When PbB₂Se₂S₂ in C2 is calculated with LDA (remark: doubtful), the mean electron effective mass is 0.32 electron masses.
When Al₂AsBi in C222 (on the lattice of Al2AsSb) is calculated with r2SCAN, the mean distance to the nearest neighbour is 2.509 Å and the mean distance from the Bi site to its 4 nearest neighbours is 2.684 Å.
We ran LDA on ZnCsSb in R3m and found that its bulk modulus is 28 GPa.
We ran PET-OMAD-S (machine-learned potential) on TiNbSi₄ in C2/m and found that its bulk modulus is 146 GPa.
We ran HSE06 on CdHe₂HfF₆ in Fm3̄m and found that its volume is 15.3 Å³ per atom.
We ran PET-MAD-S 1.6 (machine-learned potential) on Li2MgHgF6 in R3 and found that its shear modulus (Hill average) is 27.13 GPa, its Young's modulus (Hill average) is 70.70 GPa, its elastic constant C11 is 111.5 GPa, its elastic constant C12 is 49.24 GPa, its elastic constant C13 is 36.36 GPa and its elastic constant C33 is 81.37 GPa.
We ran r2SCAN on magnesium orthosilicate (Mg₂SiO₄) in Fd3̄m (remark: without LO-TO splitting) and found that its highest zone-center phonon frequency is 835 cm⁻¹. When it is measured, the highest zone-centre phonon is 834 cm⁻¹ (Raman).
When ζ-V₄C₃ is calculated with r2SCAN+rVV10 (remark: doubtful: it includes the strain energy of another functional's geometry), the energy relative to the Cmmm structure is -6.30 meV/atom.
When InHfY₂N in P4/mmm is calculated with SevenNet-0 (machine-learned potential), the formation energy is -0.99 eV per atom.
We ran PBEsol on SnPb₂STe₂ in P3m1 (+0.8% biaxial strain in the (0001) plane) (remark: without LO-TO splitting) and found that its highest zone-center phonon frequency is 174 cm⁻¹.
When Sn₂GePb₅ in Pm (+4.5% biaxial strain in the (001) plane) is calculated with HSE03, the calculated band gap is 0.00 eV.
We ran LDA on RhVSb in F4̄3m (at 2.5 GPa) and found that its volume is 17.4 Å³ per atom.
We ran rVV10 on Pt₂ZrSe₄Te₂ in P3̄m1 (remark: without LO-TO splitting) and found that its highest zone-center phonon frequency is 234 cm⁻¹.
When Sr2CdO3 in Immm is calculated with DD-r2SCANH, the calculated band gap is 4.00 eV.
When InScTi2Ag2 in I4mm is calculated with SevenNet-0 (machine-learned potential), the volume is 19.4 Å³ per atom.
We ran LDA on Cd₂Au₂YMg in P3̄m1 and found that its volume is 19.7 Å³ per atom.
We ran BEEF-vdW on SnGe3S2Se6 in Pm and found that its calculated band gap is 0.00 eV.
We ran r2SCAN on Cd₂MgS₃ in Immm (+1.5% shear strain between [010] and [001]) and found that its mean distance to the nearest neighbour is 2.661 Å, its shortest distance from Mg to its first shell of neighbours is 2.632 Å and its longest distance from Mg to its first shell of neighbours is 2.692 Å.
When MoTi₂Cd in P4/mmm (on the lattice of MgTi2Mo) is calculated with r2SCAN, the resistivity at 300 K is 53.6 μΩ cm.
We ran PBEsol on ordered Mg₀.₄Hg₀.₄Zn₀.₂S in R3m and found that its volume is 23.0 Å³ per atom.
We ran r2SCAN+rVV10 on Zr3S2 in I4/mmm and found that its volume is 19.2 Å³ per atom.
We ran r2SCAN+D3(BJ)-ATM on ScKO₂ in P6₃/mmc and found that its volume is 13.5 Å³ per atom.
When ordered Mg₀.₄Cd₀.₂Hg₀.₂Zn₀.₂S in Cm is calculated with r2SCAN+D3(BJ)-ATM (remark: doubtful), the hole mass (harmonic mean over directions) is 0.546 m_e.
When nickel disilicide (NiSi₂) in P4/mmm is calculated with HSE06, the lowest optical phonon at the zone centre (negative if imaginary) is 183.4 cm⁻¹.